DFT results

- Ge2TeO6 (P31m): r2SCAN+D4 calculated band gap 2.51 eV
- Nb2Re (I4/mmm), (103) surface: r2SCAN work function 4.55 eV
- Cs3AuI2 (P-3m1): r2SCAN, without spin-orbit coupling, over all directions mean electron mass 0.55 m_e
- YSc2Ge6SbTe12 (C2/m), (1 0 1) face: r2SCAN+rVV10 surface energy 0.45 J/m2
- Sr3Ag2S4 (R-3m): HSE06 calculated least direct gap 2.69 eV, calculated band gap with spin-orbit coupling 2.67 eV
- Si7B5C7 (Cm): DD-r2SCANH excess of the least direct gap over the band gap by DD-r2SCANH 0.11 eV
- orthorhombic PbHfO3 (Pbam): DD-r2SCANH with spin-orbit coupling excess of the least direct gap over the band gap by DD-r2SCANH 0.00 eV
- HgAl2S4 (I-4): r2SCAN+rVV10 volume 22.3 Å³/atom; vs measured: volume 22.07 Å³/atom (diffraction)